Computed values

Task: estimate the a test of r2SCAN+rVV10's magnetic order (no splitting calculated) result for MnNb₂TeS₃ (Pc).
Answer: average altermagnetic spin splitting (HSE06) 0.000 eV

Task: estimate the r2SCAN result for MnCo₂Rh₃ (P4/mmm).
Answer: theoretical density 10.18 g/cm³, ΔE vs. competing phases 48 meV/atom, cohesive energy 4.94 eV per atom and total DOS at the Fermi energy 0.79 per eV per atom

Task: estimate the HSE06 result for BaLu₂O₄ (Cmcm).
Answer: magnetic moment 0.0 μB per atom

Q: What does r2SCAN give for Y₂Tl₃ (Fdd2) (no spin)?
A: The cell volume per atom is 27 Å³ per atom.

Task: estimate the r2SCAN result for MgCr₃VS₈ (R3m).
Answer: cell volume per atom 19 Å³ per atom

Task: estimate the r2SCAN+U result for Fe₅Nb₂O₁₂ (P1).
Answer: cell volume per atom 11 Å³ per atom

Q: What does r2SCAN linear response, mean field give for BaLaAgCuO4 (P4mm)?
A: The mean-field Néel temperature T_N from linear-response theory is 433 K.

Q: What does DD-r2SCANH with spin-orbit coupling give for AgBS₂ (I4̄2d)?
A: The minimum direct energy gap less the fundamental gap with the dielectric-dependent hybrid DD-r²SCANH is 0.15 eV.

Task: estimate the r2SCAN result for Cr₃MnZnB₅ (Cmcm).
Answer: cell volume per atom 9 Å³ per atom

Task: estimate the r2SCAN result for Mg₃VO₄ (P2₁/m).
Answer: cell volume per atom 9 Å³ per atom

In experiments on ZnAl2Se4 (I-4), the band gap is 3.52 eV (13 K, optical energy gap) and the density is 4.37 g/cm³ (chalcopyrite type).
Q: What does HSEsol give for defect chalcopyrite zinc aluminum selenide?
A: The computed direct band gap is 3.28 eV, the theoretical density is 4.39 g/cm³ and the ΔE vs. competing phases is -10 meV/atom.

Task: estimate the G0W0 from r2SCAN, before the exciton result for BaHfS3 (Pnma).
Answer: computed Eg (G0W0, no excitonic correction) 2.43 eV

Task: estimate the r2SCAN+U result for NaCuNiF₆ (P2₁).
Answer: theoretical density 4.09 g/cm³, ΔE vs. competing phases 45 meV/atom and total DOS at the Fermi energy 0.16 per eV per atom

Q: What does r2SCAN give for BaYAgTe₃ (Cmcm)?
A: The magnetic moment is 0.0 μB per atom.

Q: What does PBE give for CaIr₂O₆ (P3̄1m)?
A: The computed direct band gap is 0.24 eV.

Task: estimate the r2SCAN result for iron(II) molybdate (C2/m).
Answer: magnetic moment 0.0 μB per atom

Task: estimate the PBE result for chromium(II,III) fluoride (P1̄).
Answer: E_f -2.5 eV per atom

Q: What does PBE+U give for Ni2MnF6 (P42/mnm)?
A: The largest local moment is 4.27 μ_B, the magnetisation μ0M is 0.00 T and the E(lowest non-FM order) − E(FM) is -19 meV per magnetic atom.

Task: estimate the HSE06 result for Tl₂AgGaF₆ (R3).
Answer: computed direct band gap 4.89 eV

Task: estimate the r2SCAN result for MgTaNb (Cmme).
Answer: magnetic moment 0.0 μB per atom

Task: estimate the r2SCAN+rVV10 result for UV₂O₆ (P3̄1m).
Answer: largest local moment 1.14 μ_B, magnetisation μ0M 0.46 T and magnitude of the spin polarisation of the Fermi-level density of states 100 %

Q: What does PBE give for TaMnCo₂As₂ (P4̄m2)?
A: The largest local moment is 3.51 μ_B, the magnetisation μ0M is 0.51 T, the magnitude of the spin polarisation of the Fermi-level density of states is 100 % and the E(lowest non-FM order) − E(FM) is 38 meV per magnetic atom.

Task: estimate the HSE06 result for bismuth trifluoride (P6₃/mmc).
Answer: computed bandgap 6.8 eV

Task: estimate the PBEsol result for Ba₂CrF₆ (P1̄).
Answer: largest local moment 3.01 μ_B, magnetisation μ0M 0.00 T and E(lowest non-FM order) − E(FM) -2 meV per magnetic atom